Calculated properties

When YAgAl (#187) is calculated with PBEsol, the bulk modulus is 81 GPa.
We ran HSE12s on rock-salt SrO (-1.2% biaxial strain in the (110) plane) and found that its theoretical band gap is 4.97 eV. When unstrained SrO (Fm-3m) is measured, the band gap is 5.77 eV.
We ran PBEsol on MgTe (#136) and found that its theoretical band gap is 2.34 eV. Experimentally, MgTe (F-43m) has a band gap of 3.5 eV (quoted in the Experimental column of Table 1).
When Ba2CaSnSe3S (#6) is calculated with PBEsol (remark: doubtful), the hole mass (harmonic mean over directions) is 0.451 m_e.
We ran mBEEF on Ta3Mo2Co (#123) and found that its volume is 15.4 Å³/atom.
When R-Nb2O5 is calculated with LDA, the volume is 14.0 Å³/atom. Experiment gives it a volume of 14.64 Å³/atom (diffraction).
We ran DD-PBE0 on GaScAl2N4 (#8) and found that its theoretical band gap is 3.18 eV.
We ran r2SCAN+rVV10 on SrY2O4 (#227) (on the lattice of SrIn2O4) and found that its theoretical smallest direct gap is 4.901 eV. Experimentally, unstrained SrY2O4 (Pnma) has a band gap of 6.1 eV (vacuum-ultraviolet reflectance).
We ran PET-MAD-S 1.6 (machine-learned potential) on LaSi2Al2 (#139) and found that its lowest optical phonon at the zone centre (negative if imaginary) is 115.9 cm⁻¹.
When Mg2NiSi (#194) is calculated with MACE-MPA-0 (machine-learned potential), the volume is 15.7 Å³/atom.
We ran r2SCAN on Cd3ZnS3Te (#6) (+0.5% biaxial strain in the (010) plane) and found that its theoretical smallest direct gap is 1.182 eV.
When Al3BN2As2 (#8) is calculated with PBEsol, the density of states within about 0.2 eV of the Fermi level is 0.058 states/eV per atom.
We ran r2SCAN+SOC on Pd3Cu (#123) and found that its density of states within about 0.4 eV of the Fermi level is 1.307 states/eV per atom.
We ran SevenNet-0 (machine-learned potential) on CaLaNiCu (#38) and found that its energy of formation is -0.23 eV/atom.
We ran LDA on HfZr2MoN4 (Pmmm) and found that its theoretical band gap is 0.00 eV.
We ran PBEsol on Co4Pt2Ni2Al3Si (#42) and found that its density is 8.702 g/cm³, its mean distance to the nearest neighbour is 2.305 Å, its lattice constant a is 7.629 Å, its lattice constant b is 7.808 Å, its lattice constant c is 10.92 Å and its mean distance from Si to its 8 nearest neighbours is 2.299 Å.
When KBaV2O6 (#225) is calculated with LDA, the density of states within about 0.2 eV of the Fermi level is 0.219 states/eV per atom.
We ran r2SCAN on WSn2 (#140) and found that its resistivity from phonons at 300 K (in the basal plane) is 19.18 μΩ cm, its resistivity from phonons at 300 K (along c) is 25.71 μΩ cm, its electron-phonon coupling constant λ is 0.179 and its electrons' mean free path at 300 K is 12.14 nm.
When LaLuTa2O8 (C2) is calculated with PBEsol, the theoretical smallest direct gap is 4.115 eV.
We ran HSE06 on YNbO4 (#13) and found that its theoretical smallest direct gap is 5.429 eV. When YNbO4 (C2/c) is measured, the band gap is 4.4 eV (transmittance).
We ran HSE06 on Ba3Ca2SnS6 (#5) and found that its mean electron mass is 0.48 m_e.
We ran r2SCAN on Au2BrI (#113) (remark: doubtful: it includes the strain energy of another functional's geometry) and found that its energy of formation is -0.22 eV/atom.
We ran r2SCAN on half-Heusler HfPtGe (+0.8% biaxial strain in the (111) plane) and found that its lattice constant a is 6.148 Å, its density is 12.76 g/cm³, its mean distance to the nearest neighbour is 2.645 Å, its shortest distance from Ge to its first shell of neighbours is 2.642 Å, its longest distance from Ge to its first shell of neighbours is 2.669 Å and its strain normal to the (111) plane is -0.601 %.
When Ta2Nb (#12) is calculated with r2SCAN, the volume is 18.1 Å³/atom.